Simulation summary

r2SCAN run on CuPbIO6 in P312 finished: volume = 13.8 Å³/atom
r2SCAN+rVV10 run on Fe2TaSc in Fm-3m finished: volume = 14.1 Å³/atom
r2SCAN run on Cu2Y2O5 in Pnn2 finished: density = 5.39 g/cm³, energy above competing phases = 32 meV/atom, cohesive energy = 5.82 eV/atom
r2SCAN run on NaBa4CuO10C2 in I-42m finished: density = 5.20 g/cm³, cohesive energy = 5.45 eV/atom
r2SCAN+U run on Rb2HgMnF6 in Fm-3m finished: net moment = 0.00 μB/atom
r2SCAN+rVV10 run on Sc2B3C in Pmm2 finished: net moment = 0.00 μB/atom
r2SCANh run on LiCaP7 in Pna21 finished: energy of formation = -0.48 eV/atom
r2SCAN run on Pt2Li in P63/mmc finished: energy of formation = -0.40 eV/atom
r2SCAN run on AuMgLuLi in F-43m finished: net moment = 0.00 μB/atom
r2SCAN+rVV10 run on MnCsF4 in P4/mbm (remark: the magnetic order is undecided) finished: largest atomic moment = 3.25 μB, magnetisation = 0.47 T, lead of parallel spins over the best other order = 0.1 meV per magnetic atom; vs expt.: MnCsF4 (P4/n): ordered moment = 4 μB (for Mn, 2.2 K, neutron powder diffraction)
LDA run on FeMn2Ge in P4/mmm finished: gain of a non-collinear order over the lowest collinear one = 24.6 meV per magnetic atom, gain of a non-collinear order with the crystal held = 26.1 meV per magnetic atom, gain of a non-coplanar order over the lowest flat or collinear one = 0.0 meV per magnetic atom, gain of the lowest order found, collinear or not, over the try's own = 24.6 meV per magnetic atom, angle between the nearest spins that lie on no one line = 47 °, net moment per magnetic atom with spins free to turn = 1.77 μB
r2SCAN+U run on MgNiO5S in C2/c finished: volume = 11.0 Å³/atom
r2SCAN run on ReIr in Pmma finished: energy of formation = -0.32 eV/atom
PBE run on ramsdellite MnO2 in Pnma finished: largest atomic moment = 2.29 μB, magnetisation = 0.00 T, lead of parallel spins over the best other order = -90.1 meV per magnetic atom; vs expt.: MnO2 (rutile, P42/mnm): ordered moment = 2.34 μB (for Mn, neutron scattering)
r2SCAN+rVV10, from the Fermi surface run on rock-salt YSb in Fm-3m finished: mean plasma frequency = 2.24 eV
r2SCAN+U run on Cr4Rb3O12 in R3 finished: volume = 16.6 Å³/atom